Calculated properties

HSE06@PBE run on CuAu-ordered GaAlN₂, ε_biax = +2% in the (001) plane finished: computed VBM–CBM gap = 3.84 eV
PET-OMat-S (machine-learned potential) run on In₃GaAl₂N₆ [Cm, #8] finished: formation energy from the elements = -0.45 eV atom⁻¹
LAK run on A-type Lu2O3 [P-3m1], -1.5% biaxial strain in the (0001) plane finished: computed VBM–CBM gap = 4.51 eV [experiment: unstrained Lu2O3 (Ia-3): band gap = 5.5 eV (optical edge)]
PET-OMat-S (machine-learned potential) run on In2Ga5P7 [R3m], +0.75% biaxial strain in the (0001) plane finished: E(ε) − E(0) = 1.167 meV per atom, average of the two in-plane principal stresses (tension taken as positive) = 1.105 GPa
MACE-MPA-0 (machine-learned potential) run on PdIrGe [P6₃/mmc, #194] finished: formation energy from the elements = -0.09 eV atom⁻¹
DFT (LDA) run on YSn3 [Fm-3m] finished: cell volume per atom = 26.3 Å³ per atom
DFT (PBEsol) run on MnCoNiPb [F-43m], on the lattice of MnCoNiSn finished: net magnetization = 1.23 μ_B/atom
DFT (PBEsol) run on TaNbO₅ [P2/m, #10], ε_biax = +0.75% in the (001) plane finished: E(ε) − E(0) = 1.689 meV per atom, average of the two in-plane principal stresses (tension taken as positive) = 2.863 GPa
DFT (PBEsol) run on YScAlN₃ [P2/c, #13], at a pressure of 15 GPa finished: longest center-to-vertex distance in the Al coordination polyhedron = 2.203 Å, ΔV/V0 = -6.393 %
DFT (PBEsol) run on Ta₃WMo₃ [R3m, #160], ε_biax = -2.25% in the (0001) plane finished: out-of-plane strain ε⊥ for the (0001) orientation = 2.740 %
DFT (r2SCAN) run on HgGeSeTe [P4/mmm, #123] (remark: doubtful: it includes the strain energy of another functional's geometry) finished: formation energy from the elements = -0.02 eV atom⁻¹
rev-vdW-DF2 run on B2 ScAl [Pm-3m] finished: DOS within ~0.2 eV of EF = 0.422 states/eV per atom, ⟨vF⟩ = 4.449 10⁵ m/s, shear modulus (VRH average) = 39.62 GPa, modulus of elasticity (Hill average) = 101.4 GPa, C11 = 90.40 GPa, C12 = 69.69 GPa
PET-MAD-S 1.6+D3(BJ) (machine-learned potential) run on Zn2PBr [R3m], +2% biaxial strain in the (0001) plane finished: cell volume per atom = 23.8 Å³ per atom
DFT (PBE) run on Mg₃HgSTe₃ [Pmm2, #25] (remark: doubtful: it includes the strain energy of another functional's geometry) finished: formation energy from the elements = -0.75 eV atom⁻¹
MACE-MPA-0 (machine-learned potential) run on NaGa4 [I4/mmm], -3.6% biaxial strain in the (001) plane, other dimensions held finished: lowest zone-center optical phonon frequency (negative if imaginary) = 48.12 cm⁻¹
DFT (PBEsol) run on KScTi₂O₆ [Pmm2, #25] finished: directionally averaged hole effective mass (harmonic mean) = 2.215 m₀